| formula | symmetry | theory | remark | K$_0$ [GPa] | experimental value |
|---|---|---|---|---|---|
| ZnP2 | Pna21 | LDA | - | 83 | ZnP2 (P43212): bulk modulus 63.6 GPa (by ultrasound, on a single crystal) |
| ordered Zr$_2$Se$_{0.25}$S$_{0.75}$ | Imm2 | GGA-PBEsol | - | 125 | - |
| Sc$_3$AlO | P6$_3$/mmc | GGA-PBEsol | - | 95 | - |
| Ti5Ru3 | P4/mmm | GGA-PBEsol | - | 192 | - |
| ordered NaIn$_{0.5}$Ga$_{0.5}$Se$_2$ | I-42m | GGA-PBEsol | - | 35 | - |
| ordered In$_{0.5}$Al$_{0.5}$Se | R3m | GGA-PBEsol | - | 52 | - |
| Pb$_3$ZnS$_3$Te | R3m | BLYP | doubtful: it relaxed to a cell whose proportions differ from the given one's by over 8% | 17 | - |
| CsO$_3$Br | R3m | GGA-PBEsol | - | 18 | - |
| Nb$_2$CrFe | Fm-3m | GGA-PBEsol | - | 231 | - |
| RbB$_3$S$_5$ | P1 | MACE-MPA-0 (machine-learned potential) | - | 23 | - |
| YCuAl$_2$ | Cmcm | GGA-PBEsol | - | 92 | - |
| Mo$_6$PtCu | Pm-3 | GGA-PBEsol | - | 274 | - |
| K3F2Br | Immm | HSE06 | - | 21 | - |
| Mg$_4$RhPd | P4/mmm | HSE06 | - | 65 | - |
| Co2AlSi3 | Pn-3m | GAM | - | 191 | - |
| Zn$_2$Sn$_2$Bi$_3$As | C2 | PET-MAD-S 1.6 (machine-learned potential) | - | 42 | - |
| Mg2YZn3 | P4/mmm | HSE06 | - | 53 | - |
| Mg2GeO4 | I-42m | GGA-PBEsol | - | 81 | Mg2GeO4 (Pnma): bulk modulus 120 GPa (Brillouin spectroscopy) |
| TaW | P4/nmm | GGA-PBEsol | - | 262 | - |
| RuZr | R-3m | GGA-PBEsol | - | 200 | - |
| MgCdZnTe$_3$ | Cm | GGA-PBEsol | - | 42 | - |
| Al$_3$NP$_2$ | P-4m2 | PET-MAD-S 1.6 (machine-learned potential) | - | 109 | - |
| VTa$_3$Nb$_2$C$_3$ | P3m1 | GGA-PBEsol | - | 249 | - |
| ordered Ta$_{0.5}$Nb$_{0.5}$C | P-6 | PET-MAD-S 1.6 (machine-learned potential) | - | 261 | - |